Calculated properties

Q: What does PBE+D3(BJ) give for AlAgPCl (space group R3m, No. 160)?
A: The crystallographic density D_x is 4.410 g/cm³, the mean nearest-neighbour distance is 2.534 angstrom, the a-axis lattice constant is 3.693 angstrom, the cell length c is 19.25 angstrom and the ⟨d⟩ from the Ag site to its 3 NNs is 2.648 angstrom.

Task: estimate the PET-MAD-S 1.6 (machine-learned potential) result for SnGeSeTe (space group Pmm2, No. 25) (+1.5% biaxial strain in the (001) plane).
Answer: volume 29.4 Å³ per atom

Task: estimate the PET-OMAD-S+D3(BJ) (machine-learned potential) result for Al2TeSe (space group R3m, No. 160) (remark: without LO-TO splitting).
Answer: highest phonon wavenumber at q = 0 (without LO–TO splitting) 442 cm^-1

Q: What does PET-OMAD-S+D3(BJ) (machine-learned potential) give for HfSn2S6 (space group P-3m1, No. 164)?
A: The volume is 20.8 Å³ per atom.

Q: What does SevenNet-0 (machine-learned potential) give for In (space group I4/mmm, No. 139) (remark: doubtful)?
A: The second-order elastic constant C11 is 30.42 GPa, the second-order elastic constant C12 is 30.88 GPa, the second-order elastic constant C13 is 29.33 GPa, the second-order elastic constant C33 is 31.88 GPa and the second-order elastic constant C44 is -0.28 GPa.
As measured, it has a C11 of 44.5 GPa (single crystal, 293 K), a C12 of 40 GPa (single crystal), a C13 of 41.5 GPa (body-centered tetragonal, single crystal, 298 K, adiabatic), a C33 of 45.15 GPa (bct, single crystal, 300 K) and a C44 of 6.55 GPa (single crystal, 293 K).

Task: estimate the PBE+U result for Ru2VSr3O9 (space group P63/mmc, No. 194).
Answer: magnetization M 0.00 Bohr magnetons per atom

Task: estimate the DFT (PBEsol) result for MnMg3O4 (space group C2/m, No. 12) (+0.75% uniaxial strain along [001]).
Answer: largest local spin magnetic moment μ_spin 4.044 μ_B, strain energy E_s 0.441 meV atom⁻¹ and uniaxial tensile stress (negative in compression) 1.924 GPa

Task: estimate the RPBE result for cubic GeTe (space group Fm-3m).
Answer: volume 28.0 Å³ per atom
When GeTe (Fm-3m) is measured, the volume is 27.27 Å³/atom (diffraction).

Task: estimate the TPSS result for PtFeB2 (space group Pmc21, No. 26).
Answer: calculated band gap E_g 0.00 eV

Q: What does DFT (PBEsol) give for ZrS2 (space group I41/amd, No. 141)?
A: The calculated band gap E_g is 0.31 eV.
Measurements on ZrS2 (P-3m1) find a band gap of 1.82 eV.

Q: What does hybrid DFT (HSE06) give for AlGaO3 (space group R3c, No. 161)?
A: The calculated direct gap E_g,dir is 5.866 eV.
When AlGaO3 (alloy, R-3c) is measured, the band gap is 6.45 eV (film, XPS energy-loss onset).

Task: estimate the DFT (PBE) result for YLaO3 (space group P3m1, No. 156) (+2.4% uniaxial strain along [1-100], other dimensions held).
Answer: strain energy E_s 5.079 meV atom⁻¹ and uniaxial tensile stress (negative in compression) 4.658 GPa

Q: What does PBE+D3(BJ) give for HgZnSiSe2S2 (space group P-4) (+1.5% biaxial strain in the (110) plane)?
A: The hole eff. mass (directional harmonic avg.) is 0.596 m0.

Task: estimate the DFT-LDA result for MoWO2S2 (space group P-6m2, No. 187).
Answer: N(E) within ~0.2 eV of E_F 0.120 states/eV per atom

Q: What does DFT (PBEsol) give for TiTaO4 (space group Cmmm) (-1% biaxial strain in the (100) plane)?
A: The calculated band gap E_g is 0.00 eV.

Task: estimate the DFT (PBE) result for Zn4Se3S (space group Pm-3m, No. 221).
Answer: lowest ω_opt(Γ) (< 0 if imaginary) -70.93 cm^-1